PET-OMAD-S (machine-learned potential) gives TaAl5 in Amm2 a mean atomic volume of 16.2 Å³ per atom.
PBEsol predicts that AgHg2InSe4 in I-42m has a mean atomic volume of 28.1 Å³ per atom.
rVV10 predicts that CdSbBr in P21/m has a mean atomic volume of 31.7 Å³ per atom.
optPBE-vdW gives rock-salt MgO a mean atomic volume of 9.6 Å³ per atom. Measurements on it find a volume of 9.34 Å³/atom (diffraction).